Er2C2Te (C2/c) by r2SCAN+rVV10 (remark: 4f moments left out) -> magnetic moment 0.00 μB/atom
Cu15Ni (P-6m2, no. 187), point defect Al_i by DFT (r2SCAN) -> change of the cell's net moment with one Al atom added 0.00 μB
RbZr4S8 (R-3m), (0001) surface by DFT (r2SCAN) -> surface energy 0.13 J/m2
SnMgRb2Te4 (I-42m, no. 121) by r2SCAN+rVV10 -> magnetic moment 0.00 μB/atom
(011)-oriented AgPS surface (Pnma, no. 62) by DFT (r2SCAN) -> surface energy 0.39 J/m2
(10-10)-oriented Sn2InFe3 surface (P6/mmm, no. 191) by DFT (r2SCAN) -> work function 4.42 eV
CsCl-type BePd by DFT (r2SCAN) -> energy above competing phases -42 meV/atom, states at Fermi level 0.46 per eV per atom
PdIn31Sn16Se16 (P2) by r2SCAN+rVV10 -> bulk modulus 42 GPa
Zr2V2FeCo (C2/m) by DFT (r2SCAN) -> shear modulus 58 GPa, Young's modulus 154 GPa
Mn2CoAl (F-43m) by DFT (r2SCAN) -> magnetic moment 0.49 μB/atom [measured: saturation moment per atom = 0.4875 μB (polycrystal, 5 K, SQUID)]
(0001)-oriented NiS2O6F2 surface (P-3, no. 147) by r2SCAN+U+rVV10 -> adsorption energy of H2O -0.14 eV
(110)-oriented RhTaP surface (Pnma, no. 62) by DFT (r2SCAN) -> work function 4.50 eV